{"formula": "Ba2RuTaO6", "sg": "P4/mmm", "xc": "DFT (PBEsol)", "average volume per atom [Å³ per atom]": 13.2}
{"formula": "Ag₂AuSn", "sg": "#156", "case": "external pressure of 8 GPa", "xc": "PET-OMat-S (machine-learned potential)", "average volume per atom [Å³ per atom]": 18.4}
{"formula": "K₄ScTaCl₁₂", "sg": "#166", "xc": "DFT (PBEsol)", "average volume per atom [Å³ per atom]": 27.6}
{"formula": "InGaSbBi", "sg": "#160", "case": "biaxial ε∥ = +1.5%, (10-10) plane", "xc": "DFT (PBEsol)", "average volume per atom [Å³ per atom]": 33.7}
{"formula": "CsF", "sg": "#216", "xc": "PET-OMat-S+D3(BJ) (machine-learned potential)", "average volume per atom [Å³ per atom]": 35.8, "observed": "CsF (Fm-3m): volume 27.11 Å³/atom (diffraction)"}
{"formula": "TiRu₃O₈", "sg": "#12", "case": "-2% strain applied along the [001] axis", "xc": "DFT-LDA", "average volume per atom [Å³ per atom]": 10.1}
{"formula": "TiSiC2", "sg": "R3m", "xc": "PET-OMat-S (machine-learned potential)", "average volume per atom [Å³ per atom]": 11.9}
{"formula": "SrBiSbO₆", "sg": "#149", "case": "external pressure of 5 GPa", "xc": "PBE+D3", "average volume per atom [Å³ per atom]": 15.1}
{"formula": "Pb₂Si", "sg": "#44", "xc": "DFT-LDA", "average volume per atom [Å³ per atom]": 32.7}
{"formula": "Pb₂NbSnO₆", "sg": "#123", "xc": "RPBE", "average volume per atom [Å³ per atom]": 14.8}
{"formula": "hcp Au", "sg": "P63/mmc", "case": "-0.8% biaxial strain in the (11-20) plane", "xc": "DFT (PBE)", "average volume per atom [Å³ per atom]": 18.0, "observed": "unstrained Au (P63/mmc): volume 17.77 Å³/atom (diffraction)"}
{"formula": "CoCuSi₂", "sg": "#26", "case": "biaxial ε∥ = +0.75%, (001) plane", "xc": "DFT (PBEsol)", "average volume per atom [Å³ per atom]": 12.3}
{"formula": "SnGeSi2O8", "sg": "C2", "case": "+1.5% biaxial strain in the (001) plane", "xc": "r2SCAN meta-GGA", "average volume per atom [Å³ per atom]": 15.5}
{"formula": "W₂S₃Se", "sg": "#156", "xc": "PBE+rVV10L", "average volume per atom [Å³ per atom]": 18.9}
{"formula": "PtNiAgCu₅", "sg": "#25", "case": "+0.75% strain applied along the [001] axis", "xc": "SevenNet-0 (machine-learned potential)", "average volume per atom [Å³ per atom]": 12.9}
{"formula": "Ge₃SSe₂", "sg": "#164", "xc": "MACE-MPA-0 (machine-learned potential)", "average volume per atom [Å³ per atom]": 21.9}